First-principles data

* tetragonal ordered Zr0.25Ti0.75O2 (#115), ε_biax = +2.4% in the (001) plane, all other strains zero: DFT-PBE average distance from each atom to its closest neighbor 1.998 angstrom, shortest Zr–X distance (X in the first shell) 2.067 angstrom, longest Zr–X distance (X = first-shell neighbor) 2.207 angstrom
* hexagonal LuPdIn (#189), ε_biax = +2% in the (0001) plane, all other strains zero: DFT-PBE density of states within about 0.2 eV of the Fermi energy 0.640 states/eV per atom
* monoclinic CoGe2NiSi4 (#6): MS2 (remark: doubtful: it includes the strain energy of another functional's geometry) enthalpy of formation 0.0 eV per atom
* Hf3Cu4Ge2 (P-62m), +3.6% uniaxial strain along [11-20], other dimensions held: DFT (r2SCAN) average distance from each atom to its closest neighbor 2.534 angstrom, shortest Hf–X distance (X in the first shell) 2.629 angstrom, longest Hf–X distance (X = first-shell neighbor) 3.430 angstrom
* HfNb2TiO8 (Cmm2): MACE-MPA-0 (machine-learned potential) bulk modulus K 195 GPa
* orthorhombic MoAg (#65), uniaxial ε_[001] = +2%, ε⊥ = 0: DFT-PBE density of states within about 0.2 eV of the Fermi energy 0.694 states/eV per atom, mean Fermi speed 5.490 10⁵ m/s
* SnMgO2, two-dimensional crystal, uniaxial Δa/a0 = +3% at fixed transverse dimensions, with a the shortest lattice vector: PBE+D3 (remark: doubtful) VBM depth below vacuum 3.7 eV
* PbCl2 (P42/mnm): PBE0@PBE calculated minimum vertical band gap 4.623 eV; vs experiment: PbCl2 (Pnma): band gap = 4.86 eV (probably a direct gap, at an unstated temperature, from optical spectra, on microcrystals embedded in NaCl)